crystal, space group, case, method, volume per atom [Å³/atom], measured
tetragonal sodium barium phosphide Na2BaP2, No. 139, -, HSE06 hybrid DFT, 24.7, -
tetragonal Sc-Ni-Zn compound Sc3NiZn2, No. 123, -, DFT (PBEsol), 17.0, -
Zn4OTe3, P-43m, +3% biaxial strain in the (001) plane, r2SCAN meta-GGA, 24.0, -
MoPdNi4, F-43m, -, r2SCAN meta-GGA, 11.8, -
triclinic Ge2AsPSe2, No. 2, -, rVV10, 25.2, -
tetragonal Ti-In compound TiIn, No. 123, -, optB88-vdW, 19.1, -
orthorhombic Rb2Li2TeSe, No. 74, [001] axis strained uniaxially by +2%, r2SCAN meta-GGA, 30.0, -
monoclinic RbSbO2, No. 15, -, r2SCAN meta-GGA, 21.0, -
orthorhombic cesium gold telluride CsAuTe, No. 63, -, r2SCAN meta-GGA, 43.3, CsAuTe (Pmma): volume = 39.55 Å³/atom (diffraction)
Pd8SnGe, C2/m, -, HSE03, 16.7, -
orthorhombic Al3GaC2O2, No. 42, -, r2SCAN+SOC, 11.4, -
hexagonal barium silicide, No. 191, -, DFT-LDA, 23.7, volume = 26.87 Å³/atom (diffraction)
Y2Au2Zn, Cmmm, -, r2SCAN meta-GGA, 22.4, -
tetragonal silver copper aluminum telluride AgCuAl2Te4, No. 121, -, HISS, 28.9, -
monoclinic Ge3S4Se2, No. 12, -, rVV10, 21.6, -
KRb3F8, Immm, -, r2SCAN meta-GGA, 18.1, -